Simulation summary

According to r²SCAN, monoclinic C₂H₃AgClN [P2₁/m, No. 11] (at p = 1.5 GPa) has a calculated minimum direct band gap of 3.375 eV. At the DD-RSH-CAM+SOC level, monoclinic IrSbP [P2₁/c, No. 14] shows a calculated minimum direct band gap of 1.167 eV. At the PET-OMat-S (machine-learned potential) level, monoclinic wolframite-type CuWO4 [P2/c] (+2% biaxial strain in the (010) plane) (remark: not the ground state) shows a lowest zone-center optical phonon frequency (negative if imaginary) of 77.35 1/cm. According to r²SCAN, monoclinic Ca₂WS₅ [C2, No. 5] has a lowest zone-center optical phonon frequency (negative if imaginary) of 63.89 1/cm. At the optB88-vdW level, cubic Co₂ZnSn [Fm3̄m, No. 225] (+0.8% (110) biaxial strain) shows a DOS within ~0.2 eV of E_F of 0.677 states/eV per atom, a mean magnitude of the group velocity on the Fermi surface of 3.018 10⁵ m/s, a spin polarisation of the electronic states near the Fermi level of 34.65 % and a largest on-site spin moment of 0.234 μ_B. At the r²SCAN level, rhombohedral PtMn [R3̄m, No. 166] (remark: not the ground state; doubtful) shows a V/N of 13.1 Å^3/atom. Measurements on PtMn (P4/mmm) find a volume of 14.66 Å³/atom (diffraction). According to GGA-PBEsol, hexagonal NbAuAl [P6̄m2, No. 187] (constrained to the HfAuAl lattice) has a lowest zone-center optical phonon frequency (negative if imaginary) of 74.65 1/cm. According to r²SCAN, trigonal Cd₃ZnSe₃Te [P3m1, No. 156] has a unit-cell parameter a of 4.331 Å, a length of lattice vector c of 14.18 Å, a ρ_calc of 5.530 g/cm³ and a nearest-neighbor distance averaged over all atoms of 2.607 Å. At the LDA level, tetragonal In₂Al₃P₅ [I4̄m2, No. 119] (constrained to the In₂Al₃As₅ lattice) shows a calculated minimum direct band gap of 1.210 eV. According to MACE-MPA-0 (machine-learned potential), rhombohedral RbCeS₂ [R3̄m, No. 166] (uniaxial strain ε = +2.4% along [11̄00]) has an E_strain of 2.894 meV per atom and a tension-positive uniaxial stress of 1.296 GPa. At the SevenNet-l3i5+D3(BJ) (machine-learned potential) level, hexagonal Mg₄Nb₂O₉ [P6₃/m, No. 176] shows a lowest zone-center optical phonon frequency (negative if imaginary) of -138.9 1/cm. At the LDA level, monoclinic BaMgH₂O₂At₂ [Cm, No. 8] shows a hole effective mass (harmonic mean over directions) of 0.757 mₑ. According to GGA-PBEsol, rhombohedral TaW₄ [R3̄m, No. 166] (biaxially strained by +2% in the (112̄0) plane, cell otherwise fixed) (remark: without LO-TO splitting) has a highest Γ-point phonon frequency of 191 1/cm. At the WC level, LaScNi2Ga2 [P-3m1] shows a DOS within ~0.2 eV of E_F of 0.887 states/eV per atom. According to PET-OMAD-S (machine-learned potential), AgTaCl6 [R-3] has a lowest zone-center optical phonon frequency (negative if imaginary) of 46.67 1/cm. At the GGA-PBEsol level, tetragonal TaTiW₃ [I4mm, No. 107] (remark: without LO-TO splitting) shows a highest Γ-point phonon frequency of 283 1/cm. According to MS2, tetragonal InAl₂PAs₂ [I4̄m2, No. 119] has a hole effective mass (harmonic mean over directions) of 0.259 mₑ. At the HSE level, orthorhombic PbLaAgSeTe₂ [Cmcm, No. 63] shows a lowest zone-center optical phonon frequency (negative if imaginary) of -30.13 1/cm. At the MACE-MPA-0 (machine-learned potential) level, Mg2NbPd3 [P4/mmm] shows an isotropic shear modulus μ (Hill approximation) of 53.58 GPa, a Young's modulus (Voigt–Reuss–Hill average) of 139.6 GPa, an elastic stiffness coefficient c11 of 188.1 GPa, an elastic stiffness coefficient c12 of 71.48 GPa, an elastic stiffness coefficient c13 of 96.76 GPa and an elastic stiffness coefficient c33 of 158.4 GPa. At the r²SCAN level, tetragonal B₂PAs [P4̄m2, No. 115] (at p = 12 GPa) shows a relative volume change of -6.520 %. According to mTASK, trigonal Ag₃AlGa₂Se₆ [P31m, No. 157] has a CBM effective mass of 0.31 mₑ. At the GGA-PBEsol level, tetragonal La₂AlTe [P4/mmm, No. 123] shows a lowest zone-center optical phonon frequency (negative if imaginary) of 57.75 1/cm. At the GGA-PBEsol level, rhombohedral V₂IrC [R3m, No. 160] shows a lowest zone-center optical phonon frequency (negative if imaginary) of 117.4 1/cm. According to TASK, trigonal Na₂LiRhH₆ [P3̄m1, No. 164] has a CBM effective mass of 0.61 mₑ.